According to r2SCAN, phosphorus replacing silicon in a sheet of silicon carbide (2.78% P doping) has a net μ_spin per cell of 1 Bohr magnetons and a largest local magnetic moment (spin contribution) of 0.152 Bohr magnetons. At the r2SCAN level, a lanthanum oxybromide(101) slab (P4/nmm, no. 129) (14.3 Å thick film) shows a mean NN distance of 2.625 Å, a film thickness t from the outermost nuclear positions of 13.32 Å and a minimum distance between any two atoms of 2.197 Å. According to HSE06, an AuInPdY(110) slab (F-43m, no. 216) (9.6 Å thick film) has a work function φ of 3.55 eV. At the PBEsol level, a neutral Ba vacancy in BaY2O4 (Fd-3m) (28-atom cell) shows a calculated largest energy gap near the Fermi level of 3.495 eV and a calculated energy gap between occupied and unoccupied states of 0.000 eV. At the HSE06 level, a neutral vacant molybdenum site (next to 6 Se) in ordered MoSe1.5Te0.5 (R3m, no. 160) (supercell size: 24 atoms, reference: pure elements) (remark: doubtful: it includes the strain energy of another functional's geometry) shows a formation energy of 5.95 eV. According to PBEsol+D3, Ca2SCl2 (P-3m1) has a conduction-band effective mass of 0.57 m0. At the r2SCAN+D3(BJ)-ATM level, a neutral vacant indium site (next to 9 Ag and 3 In) in Ag5In4 (P-1, no. 2) (simulation box of 36 atoms) shows an electronic density of states near the Fermi level (within about 0.4 eV) of 0.320 states/eV per atom. According to PET-OMat-S (machine-learned potential), a GeHfTa(001) slab (P4/nmm, no. 129) (7.4 Å thick film) has a γ_surf of 1.68 J/m2. According to PET-OMat-S (machine-learned potential), AgCl3Mg (P-31m, no. 162) has a B0 of 15 GPa. According to r2SCAN, the (101) surface of Mo4BSi (P4/mcc) (5.5 Å film) has a mean NN distance of 2.319 Å, a film thickness t from the outermost nuclear positions of 4.374 Å and a minimum distance between any two atoms of 2.103 Å. According to PBEsol+D3, BiLiSr (P4/nmm, no. 129) has a harmonic average of the effective mass of holes over crystal directions of 0.159 m0. At the HSE06 level, an AuGe2In3Yb3(10-10) slab (P-62m, no. 189) (18.9 Å thick film) shows a calculated bandgap energy of 0.00 eV. When bulk AuGe2In3Yb3 (P-62m) is measured, the band gap is 0 eV (metallic, no gap). At the MS-PBEl level, IrMoO6 (P4/mnc, no. 128) shows an electronic density of states near the Fermi level (within about 0.4 eV) of 0.423 states/eV per atom. According to HSE06, a Co2PdPt(100) slab (P4/nmm, no. 129) (8.0 Å thick film) has a calculated bandgap energy of 0.00 eV. At the SOGGA level, As4CdIn4Se (R3m, no. 160) shows a volume of 28.0 Å³ per atom. At the HISS level, Al2Ni2Sc (P4/nmm, no. 129) shows an electronic density of states near the Fermi level (within about 0.4 eV) of 0.433 states/eV per atom.